{"compound": "HoAgTe2", "space_group": "P-421m", "method": "r2SCAN+rVV10 and r2SCAN", "11 component of the elastic stiffness tensor in Voigt notation [GPa]": 72.3, "12 component of the elastic stiffness tensor in Voigt notation [GPa]": 35.1, "13 component of the elastic stiffness tensor in Voigt notation [GPa]": 40.1, "33 component of the elastic stiffness tensor in Voigt notation [GPa]": 67.1, "44 component of the elastic stiffness tensor in Voigt notation [GPa]": 28.8, "66 component of the elastic stiffness tensor in Voigt notation [GPa]": 40.2}
{"compound": "Hg3BeTe4", "space_group": "I-42m", "method": "r2SCAN+rVV10 and r2SCAN", "11 component of the elastic stiffness tensor in Voigt notation [GPa]": 62.5, "12 component of the elastic stiffness tensor in Voigt notation [GPa]": 40.1, "13 component of the elastic stiffness tensor in Voigt notation [GPa]": 40.2, "33 component of the elastic stiffness tensor in Voigt notation [GPa]": 61.2, "44 component of the elastic stiffness tensor in Voigt notation [GPa]": 23.9, "66 component of the elastic stiffness tensor in Voigt notation [GPa]": 25.3}
{"compound": "LaTaN3", "space_group": "Cm", "method": "r²SCAN", "46 component of the elastic stiffness tensor in Voigt notation [GPa]": 7.1}
{"compound": "orthorhombic CaV4O10", "space_group": "Pmm2", "method": "r2SCAN+U and HSE06", "11 component of the elastic stiffness tensor in Voigt notation [GPa]": 201, "12 component of the elastic stiffness tensor in Voigt notation [GPa]": 96.4, "13 component of the elastic stiffness tensor in Voigt notation [GPa]": 31.5, "22 component of the elastic stiffness tensor in Voigt notation [GPa]": 172, "23 component of the elastic stiffness tensor in Voigt notation [GPa]": 26.9, "33 component of the elastic stiffness tensor in Voigt notation [GPa]": 43.2}
{"compound": "AgAlS2", "space_group": "Pna21", "method": "r²SCAN", "44 component of the elastic stiffness tensor in Voigt notation [GPa]": 20.9, "55 component of the elastic stiffness tensor in Voigt notation [GPa]": 17.3, "66 component of the elastic stiffness tensor in Voigt notation [GPa]": 19.3}
{"compound": "monoclinic BaCu2F8", "space_group": "C2", "method": "r²SCAN", "46 component of the elastic stiffness tensor in Voigt notation [GPa]": -2.0}
{"compound": "pseudo-orthorhombic CAS2", "method": "r²SCAN", "44 component of the elastic stiffness tensor in Voigt notation [GPa]": 52.7, "55 component of the elastic stiffness tensor in Voigt notation [GPa]": 40.1, "66 component of the elastic stiffness tensor in Voigt notation [GPa]": 52.4, "15 component of the elastic stiffness tensor in Voigt notation [GPa]": -0.9, "25 component of the elastic stiffness tensor in Voigt notation [GPa]": 0.8, "35 component of the elastic stiffness tensor in Voigt notation [GPa]": 4.6}
{"compound": "orthorhombic EuMgH4", "space_group": "Cmc2_1", "method": "r2SCAN and HSE06", "44 component of the elastic stiffness tensor in Voigt notation [GPa]": 27.0, "55 component of the elastic stiffness tensor in Voigt notation [GPa]": 49.7, "66 component of the elastic stiffness tensor in Voigt notation [GPa]": 35.9}
{"compound": "monoclinic Ag3IrF7", "space_group": "Cm", "method": "PBEsol+U", "11 component of the elastic stiffness tensor in Voigt notation [GPa]": 42.1, "12 component of the elastic stiffness tensor in Voigt notation [GPa]": 31.2, "13 component of the elastic stiffness tensor in Voigt notation [GPa]": 31.7, "22 component of the elastic stiffness tensor in Voigt notation [GPa]": 58.7, "23 component of the elastic stiffness tensor in Voigt notation [GPa]": 33.7, "33 component of the elastic stiffness tensor in Voigt notation [GPa]": 64.7}
{"compound": "rhombohedral Bi2CoAlO6", "space_group": "R3", "method": "r2SCAN+U", "11 component of the elastic stiffness tensor in Voigt notation [GPa]": 305, "12 component of the elastic stiffness tensor in Voigt notation [GPa]": 130, "13 component of the elastic stiffness tensor in Voigt notation [GPa]": 69.9, "33 component of the elastic stiffness tensor in Voigt notation [GPa]": 228, "44 component of the elastic stiffness tensor in Voigt notation [GPa]": 77.5, "14 component of the elastic stiffness tensor in Voigt notation [GPa]": 21.4}
{"compound": "orthorhombic SrAl2SiO3N2", "space_group": "P2_12_12_1", "method": "r²SCAN", "44 component of the elastic stiffness tensor in Voigt notation [GPa]": 68.2, "55 component of the elastic stiffness tensor in Voigt notation [GPa]": 62.5, "66 component of the elastic stiffness tensor in Voigt notation [GPa]": 82.2}
{"compound": "tetragonal MgZnSi2As4", "space_group": "I-4", "method": "r²SCAN", "16 component of the elastic stiffness tensor in Voigt notation [GPa]": -0.8}
{"compound": "monoclinic LaMoO4Br", "space_group": "Pc", "method": "r²SCAN", "44 component of the elastic stiffness tensor in Voigt notation [GPa]": 54.2, "55 component of the elastic stiffness tensor in Voigt notation [GPa]": 25.5, "66 component of the elastic stiffness tensor in Voigt notation [GPa]": 17.8, "15 component of the elastic stiffness tensor in Voigt notation [GPa]": 0.0, "25 component of the elastic stiffness tensor in Voigt notation [GPa]": -0.3, "35 component of the elastic stiffness tensor in Voigt notation [GPa]": 0.0}
{"compound": "monoclinic RbSbB2O6", "space_group": "Cc", "method": "r²SCAN", "46 component of the elastic stiffness tensor in Voigt notation [GPa]": 30.9}
{"compound": "orthorhombic BaZnTe2O7", "space_group": "Ama2", "method": "r²SCAN", "44 component of the elastic stiffness tensor in Voigt notation [GPa]": 28.0, "55 component of the elastic stiffness tensor in Voigt notation [GPa]": 38.0, "66 component of the elastic stiffness tensor in Voigt notation [GPa]": 30.6}
{"compound": "KLiSO4", "space_group": "P63", "method": "r²SCAN", "11 component of the elastic stiffness tensor in Voigt notation [GPa]": 59.7, "12 component of the elastic stiffness tensor in Voigt notation [GPa]": 28.9, "13 component of the elastic stiffness tensor in Voigt notation [GPa]": 24.4, "33 component of the elastic stiffness tensor in Voigt notation [GPa]": 84.9, "44 component of the elastic stiffness tensor in Voigt notation [GPa]": 22.8, "experiment": "C11 57.24 GPa (ultrasonic pulse echo overlap), C12 28.7 GPa (at room temperature, by ultrasonic measurement, on a single crystal), C13 22.4 GPa (at room temperature, by ultrasonic measurement, on a single crystal), C33 67.45 GPa (ultrasonic pulse echo overlap), C44 21.5 GPa (at room temperature, by ultrasonic measurement, on a single crystal)"}
{"compound": "stannite-type AZTS", "method": "r²SCAN", "11 component of the elastic stiffness tensor in Voigt notation [GPa]": 72.3, "12 component of the elastic stiffness tensor in Voigt notation [GPa]": 55.7, "13 component of the elastic stiffness tensor in Voigt notation [GPa]": 54.6, "33 component of the elastic stiffness tensor in Voigt notation [GPa]": 87.2, "44 component of the elastic stiffness tensor in Voigt notation [GPa]": 22.7, "66 component of the elastic stiffness tensor in Voigt notation [GPa]": 31.2}
{"compound": "rhombohedral CrNb3(PO4)6", "space_group": "R3", "method": "r2SCAN+U and HSE06", "11 component of the elastic stiffness tensor in Voigt notation [GPa]": 143, "12 component of the elastic stiffness tensor in Voigt notation [GPa]": 27.0, "13 component of the elastic stiffness tensor in Voigt notation [GPa]": 50.1, "33 component of the elastic stiffness tensor in Voigt notation [GPa]": 70.8, "44 component of the elastic stiffness tensor in Voigt notation [GPa]": 53.6, "14 component of the elastic stiffness tensor in Voigt notation [GPa]": -10.7}
{"compound": "mullite-type Al5O6(BO3)", "method": "r²SCAN", "11 component of the elastic stiffness tensor in Voigt notation [GPa]": 342, "12 component of the elastic stiffness tensor in Voigt notation [GPa]": 112, "13 component of the elastic stiffness tensor in Voigt notation [GPa]": 134, "22 component of the elastic stiffness tensor in Voigt notation [GPa]": 240, "23 component of the elastic stiffness tensor in Voigt notation [GPa]": 124, "33 component of the elastic stiffness tensor in Voigt notation [GPa]": 267}
{"compound": "orthorhombic Cd3TeS2", "space_group": "Fdd2", "method": "r2SCAN+rVV10 and r2SCAN", "44 component of the elastic stiffness tensor in Voigt notation [GPa]": 22.9, "55 component of the elastic stiffness tensor in Voigt notation [GPa]": 23.0, "66 component of the elastic stiffness tensor in Voigt notation [GPa]": 8.4}
{"compound": "orthorhombic InGaAlSb3", "space_group": "Imm2", "method": "r2SCAN+rVV10 and r2SCAN", "11 component of the elastic stiffness tensor in Voigt notation [GPa]": 96.4, "12 component of the elastic stiffness tensor in Voigt notation [GPa]": 21.9, "13 component of the elastic stiffness tensor in Voigt notation [GPa]": 39.1, "22 component of the elastic stiffness tensor in Voigt notation [GPa]": 97.1, "23 component of the elastic stiffness tensor in Voigt notation [GPa]": 40.1, "33 component of the elastic stiffness tensor in Voigt notation [GPa]": 79.9}
{"compound": "cristobalite-type BAsO4", "space_group": "I-4", "method": "r²SCAN", "11 component of the elastic stiffness tensor in Voigt notation [GPa]": 126, "12 component of the elastic stiffness tensor in Voigt notation [GPa]": -14.6, "13 component of the elastic stiffness tensor in Voigt notation [GPa]": 50.2, "33 component of the elastic stiffness tensor in Voigt notation [GPa]": 124, "44 component of the elastic stiffness tensor in Voigt notation [GPa]": 56.1, "66 component of the elastic stiffness tensor in Voigt notation [GPa]": 41.6}
{"compound": "monoclinic CdBeTe2", "space_group": "Cm", "method": "r2SCAN+rVV10 and r2SCAN", "11 component of the elastic stiffness tensor in Voigt notation [GPa]": 90.8, "12 component of the elastic stiffness tensor in Voigt notation [GPa]": 24.9, "13 component of the elastic stiffness tensor in Voigt notation [GPa]": 35.2, "22 component of the elastic stiffness tensor in Voigt notation [GPa]": 81.7, "23 component of the elastic stiffness tensor in Voigt notation [GPa]": 37.4, "33 component of the elastic stiffness tensor in Voigt notation [GPa]": 87.8}
{"compound": "monoclinic ordered Sn0.25Ge0.75Se", "space_group": "Pm", "method": "r2SCAN+rVV10 and r2SCAN", "46 component of the elastic stiffness tensor in Voigt notation [GPa]": 1.8}